Simulation summary

TiO2 [Pa-3, No. 205], constrained to the SnO2 lattice / DFT (PBEsol) / theoretical bandgap: 1.19 eV [observed: unstrained TiO2 (phase not stated): band gap 3.03 eV (0 K, direct)]
ordered Hf0.5Zr0.5O2 [P2_1, No. 4] / GLLB-SC / theoretical bandgap: 7.21 eV
MgCu2S2Se [P3m1, No. 156] / DFT (PBEsol) / theoretical bandgap: 0.00 eV
YGaO3 [C2/m, No. 12] / r2SCAN meta-GGA / theoretical bandgap: 3.80 eV
SnReS2Se2 [P3m1, No. 156] / MS2 / theoretical bandgap: 0.00 eV
Al2O3 [R-3] / GW (G0W0@PBEsol) / theoretical bandgap: 8.48 eV [observed: Al2O3 (α (sapphire), R-3c): band gap 8.8 eV]
ordered K0.5Na0.5NbO3 [R3m, No. 160], strained +3.6% in shear between [0001] and [1-100] / HSE03 / theoretical bandgap: 3.31 eV
AuCoAs2 [P-3m1, No. 164], +1.5% isotropic strain within the (10-10) plane / DFT (PBE) / theoretical bandgap: 0.00 eV
ZrO2 [P4_2/nmc, No. 137] / DFT (PBE) / theoretical bandgap: 4.05 eV [observed: band gap 5.8 eV (tetragonal)]
ScCu2InO4 [P-3m1, No. 164] / HSEsol / theoretical bandgap: 1.90 eV
TiPdSn [F-43m, No. 216], constrained to the HfPdSn lattice / GW (G0W0@PBE) / theoretical bandgap: 0.53 eV
rock-salt SrO / DFT-LDA / theoretical bandgap: 3.18 eV [observed: band gap 5.8 eV]
MnBiSbSe4, sheet / LDA (VWN) / theoretical bandgap: 0.26 eV
BaSi6N8 [Imm2, No. 44], -1% isotropic strain within the (100) plane / DFT (PBE) / theoretical bandgap: 3.29 eV
Li2La2Si3O10 [I4/mmm, No. 139] / DFT (PBEsol) / theoretical bandgap: 2.83 eV
ZnPdO2 [Pmna, No. 53], biaxially strained by +2% in the (010) plane, cell otherwise fixed / HSE06@PBE / theoretical bandgap: 2.60 eV
wurtzite GaP [P63mc], -0.5% biaxial strain in the (0001) plane / TASK / theoretical bandgap: 2.32 eV [observed: GaP (P63mc): band gap 2.19 eV (nanostructure, film, 10 K, photoluminescence excitation)]
CdSnO3 [C2/m] / HSE06@PBE / theoretical bandgap: 1.86 eV [observed: CdSnO3 (Pnma): optical gap 3.0 eV (at an unstated temperature)]
ordered InSe0.75S0.25 [P3m1, No. 156], strained +6.75% in shear between [11-20] and [0001] / PBE0@PBE / theoretical bandgap: 1.80 eV
CdZn3 [Pmm2], +1.6% uniaxial strain along [010], other dimensions held / DFT (PBE) / theoretical bandgap: 0.00 eV
fluorite-type SiO2 [Fm-3m, No. 225] / DFT (PBE) / theoretical bandgap: 1.66 eV [observed: SiO2 (phase not stated): band gap 8.8 eV (approximate value)]
BaPbHf2O6 [P4/mmm, No. 123] / GW (G0W0@PBE) / theoretical bandgap: 3.99 eV
K2WO4 [C2/m, No. 12] / DFT (PBEsol) / theoretical bandgap: 4.57 eV
α-CoSO4, alternating spin-up and spin-down (001) planes / r2SCAN meta-GGA / theoretical bandgap: 1.81 eV
Pb2SiSe4 [P21/c], +1.5% biaxial strain in the (001) plane / HSE06@PBE / theoretical bandgap: 2.17 eV
Li3Ag3PAs [P3m1] / r2SCAN meta-GGA / theoretical bandgap: 0.00 eV
ordered Mo0.5W0.5N [P-6m2, No. 187], ordering with P-6m2 symmetry, 8% of pairs unlike / LAK / theoretical bandgap: 0.00 eV
h-BN [P63/mmc] / PBE0 / theoretical bandgap: 5.49 eV [observed: band gap 6.4 eV (hexagonal, approximate)]
TaMoN2 [P-6m2, No. 187], at a pressure of 6 GPa / r2SCAN+rVV10 / theoretical bandgap: 0.00 eV
SbInS2Te [Imm2], on the lattice of SbGaS2Te / HSE06 hybrid DFT / theoretical bandgap: 0.44 eV
delta-AuSn, at a pressure of 2 GPa / DFT (PBE) / theoretical bandgap: 0.00 eV [observed: AuSn (B8_1, P63/mmc) at ambient pressure: band gap 0 eV (a metal, no gap)]
ordered Hf0.25Zr0.25Ti0.5Se2 [C222, No. 21], -2.25% isotropic strain within the (010) plane / r2SCAN meta-GGA / theoretical bandgap: 0.00 eV